Compound & Space group & Case & experiment & Theory & Mean atomic volume [Å^3/atom] \\
\hline
Fe$_3$CoPtNi & P3m1 & - & - & MACE-MPA-0 (machine-learned potential) & 12.5 \\
ordered Ge$_{0.25}$Si$_{0.75}$O$_2$ & Cmmm & - & - & PBEsol & 8.2 \\
Zn$_2$InVAs$_4$ & I$\bar{4}$ & - & - & PBE & 24.4 \\
InGa3O6 & Cm & +1% biaxial strain in the (010) plane & - & SevenNet-l3i5 (machine-learned potential) & 12.1 \\
InGaPAs & Cm & - & - & PBEsol+D3 & 24.0 \\
MoReS4 & C2/m & +1% uniaxial strain along [001] & - & r2SCAN+D3(BJ) & 17.8 \\
Cs$_2$PbSnBr$_2$Cl$_4$ & I4/mmm & - & - & rev-vdW-DF2 & 38.1 \\
Rb$_2$FCl & P4/mmm & - & - & LDA & 27.6 \\
Ga$_2$AlN$_3$ & R3 & - & - & PET-OMat-S (machine-learned potential) & 11.4 \\
Zr$_3$Si$_3$N$_8$ & P$\bar{6}$ & - & - & PET-OMAD-S+D3(BJ) (machine-learned potential) & 13.0 \\
Mn3PF12 & Im-3m & - & - & PBE+U & 15.7 \\
CsGeClI$_2$ & Pmmm & - & - & PBEsol & 36.2 \\
Ga$_4$NPAs$_2$ & Fmm2 & - & - & GFN1-xTB (tight binding) & 20.3 \\
ordered MoSe$_{1.5}$Te$_{0.5}$ & P3m1 & - & - & PBE+D3(BJ) & 20.8 \\
Ge$_2$SiN$_4$ & Pm & [010] axis strained uniaxially by +1% & - & PET-OMAD-S+D3(BJ) (machine-learned potential) & 11.6 \\
GeSi5 & P3m1 & +0.75% biaxial strain in the (0001) plane & - & PBEsol & 20.7 \\
Rb2AgSbCl6 & Fm-3m & - & - & PBE & 31.0 \\
C$_3$Si & P$\bar{4}$m2 & - & - & LDA & 7.8 \\
TaRuIrCo & Pmmm & [010] axis strained uniaxially by +1.2% & - & PET-OMat-S (machine-learned potential) & 14.1 \\
V$_2$WN$_3$ & P$\bar{6}$2c & - & - & r2SCAN & 9.1 \\
Co$_3$Pt$_2$Ni$_2$ & I4/mmm & - & - & PBE & 12.4 \\
NaAgMnF$_6$ & P4$_2$nm & - & - & PBE+U & 14.7 \\
CuSbSe$_2$ (copper antimony diselenide) & R$\bar{3}$m & - & - & SevenNet-0 (machine-learned potential) & 21.8 \\
Sr3Nb2O8 & R-3m & - & - & PET-MAD-S 1.6 (machine-learned potential) & 15.6 \\
PtReS$_4$ & P2/m & - & - & rev-vdW-DF2 & 18.0 \\
Mg3Zn5O8 & Pm & -1% uniaxial strain along [001] & - & rigid-ion Morse (force field) & 11.8 \\
Sn2SSe & Pmm2 & -0.5% uniaxial strain along [010] & - & PBE & 27.3 \\
rock-salt TiC & Fm-3m & - & volume = 10.13 Å³/atom (diffraction) & PBE & 10.2 \\
MgGeSn$_4$O$_6$ & P4mm & under 1.5 GPa pressure & - & rev-vdW-DF2 & 16.1 \\
BeS$_2$ & Cccm & +4.5% equibiaxial strain in (001) & - & SCAN & 21.7 \\
SnSSe & P2/m & [001] axis strained uniaxially by +1% & - & PBE+D3(BJ) & 24.2 \\
B2 PtAl & Pm$\bar{3}$m & -0.75% equibiaxial strain in (001) & - & MEAM (force field) & 14.0 \\